Simulation summary

Crystal & Symmetry & lab value & Functional & Remark & Result \\
\hline
tetragonal Fe1 Nb2 Pd1 & P4/mmm & - & r2SCAN & - & DOS at the Fermi level 0.62 per eV per atom \\
orthorhombic Ga1 S9 Sb1 Sm4 & Aea2 & optical gap = 2.23 eV (orthorhombic), band gap = 2.23 eV (orthorhombic) & HSE06 & 4f levels left out & computed direct band gap 3.13 eV; computed band gap with SOC 3.03 eV; computed lowest direct bandgap including spin-orbit interaction 3.07 eV \\
perovskite CaNbO3 & - & - & r2SCAN & - & L* 40; CIELAB a* 53; color parameter b* 24; C* value in CIELAB color space 58 \\
triclinic C10H14B2Cl4N2O4Pt & P-1 & volume = 11.96 Å³/atom (293 K, diffraction) & r2SCAN+rVV10 & - & average volume per atom 11.1 A^3/atom \\
rhombohedral Au8 Bi1 Sr3 & R3m & - & r2SCAN & - & 450 nm reflectance 51 %; 550 nm reflectance 58 %; 633 nm reflectance 62 %; 650 nm reflectance 61 % \\
NaSbTe2 & R-3m & - & r2SCAN+rVV10 & - & average Bader volume of Na 10.2 Å^3; average Bader volume of Sb 25.0 Å^3; average Bader volume of Te 44.4 Å^3 \\
tetragonal Cu1 La5 S8 & I-4 & - & r2SCAN & - & in-plane (ab) electron effective mass 0.73 mₑ; m_e* along c 2.0 mₑ \\
trigonal Ga3 Ir2 Ni1 & P-3m1 & - & r2SCAN & - & closest Ni–Ga contact distance 2.50 Å; closest Ir–Ga contact distance 2.54 Å \\
hexagonal As3 Ge1 La1 Rh6 & P-6m2 & - & r2SCAN & - & G 66.7 GPa; tensile modulus 179 GPa; Poisson's ratio σ 0.34; mass per unit volume 10 g/cm^3; bulk modulus 189 GPa; universal anisotropic index 0.16 \\
tetragonal Nb1 Ni1 Pd1 Ta1 & P4mm & - & r2SCAN & - & elastic tensor component C11 264 GPa; elastic tensor component C12 204 GPa; elastic tensor component C13 169 GPa; elastic tensor component C33 292 GPa; elastic tensor component C44 102 GPa; elastic tensor component C66 94.4 GPa \\
CaYAu4 & Amm2 & - & r2SCAN & - & mean Bader effective charge Q_B of Ca 1.41 e; mean Bader effective charge Q_B of Y 1.83 e; mean Bader effective charge Q_B of Au -0.81 e \\
rhombohedral Ca1 Cl6 Sr1 Tl2 & R3 & - & r2SCAN+rVV10 & - & effective mass of electrons 0.97 mₑ \\
InGa2N3 & Cmc21 & - & r2SCAN & - & pressure derivative of the band gap 29.7 meV/GPa; computed V(dE_g/dV) -5.25 eV; computed V(∂E_g^dir/∂V) -5.25 eV; bulk modulus 176 GPa \\
tetragonal Fe2 Mn1 & I4/mmm & - & r2SCAN & - & mean Bader effective charge Q_B of Mn 0.26 e; mean Bader effective charge Q_B of Fe -0.13 e \\
tetragonal Ga6 Hf1 Nb1 & P4/mmm & - & r2SCAN & - & mean Bader effective charge Q_B of Hf 1.27 e; mean Bader effective charge Q_B of Nb 0.71 e; mean Bader effective charge Q_B of Ga -0.33 e \\
orthorhombic Pt1 Y1 Zn1 & Pnma & - & r2SCAN & - & interband part of Im ε(ω) at a photon energy of 3 eV 10; interband part of Im ε(ω) at a photon energy of 5 eV 6.1 \\
monoclinic As1 Se2 Te1 Y4 & P2/m & - & r2SCAN+rVV10 & - & ρλ along the worst axis 30.0 ×10⁻¹⁶ Ω m² \\
trigonal Cl8 Cu1 Ga2 K1 & P-3 & - & HSE06 & - & computed electronic band gap 3.62 eV \\
orthorhombic Bi2 Ca3 Rh1 & Pnma & - & r2SCAN+rVV10 & - & principal component of the electric field gradient at the rhodium site 9.20 ×10²¹ V/m²; EFG asymmetry parameter η at the Rh site 0.57 \\
2H-TaS2 & P6_3/mmc & - & HSE06 & - & conduction-band effective mass along the lightest axis 1.7 mₑ; m_e* (heaviest direction) 22 mₑ; m*_DOS (electrons) 7.4 mₑ; N_c at 300 K 5.1e+20 per cm³; effective hole mass 1.6 mₑ; minimum hole effective mass over all directions 1.2 mₑ \\
tetragonal Mg3 Sc1 & P4/mmm & - & r2SCAN & - & free-carrier plasma energy without interband screening 4.69 eV; lowest of the three principal unscreened plasma energies 4.27 eV; lowest plasmon frequency 11.49 eV; −ε_1/ε_2 at 633 nm 0.34; solar absorptance at zero transmittance 36 %; visible transmittance T_vis at a film thickness of 10 nm 27 % \\
La6Ir2PtAu3 & C2/m & - & r2SCAN & - & bulk modulus B_0 66 GPa \\
Sc2Ni3Rh3 & Pmmm & - & r2SCAN & - & closest Ni–Ni contact distance 2.63 Å; closest Ni–Rh contact distance 2.65 Å; closest Sc–Rh contact distance 2.65 Å \\
PaCoAu & Cmcm & - & r2SCAN & - & real part ε_1 of the complex permittivity for 633 nm light 7.5; imaginary relative permittivity (2nk) at 633 nm 23 \\